DFT results

Q: What does PBE+D4 give for NaCl-type BaTe?
A: The cell volume per atom is 43 Å³/atom.
Experiment gives it a volume of 42.62 Å³/atom (diffraction).

Task: estimate the PET-MAD-S 1.6 (machine-learned potential) result for Zn4SbAs in P4mm.
Answer: cell volume per atom 19 Å³/atom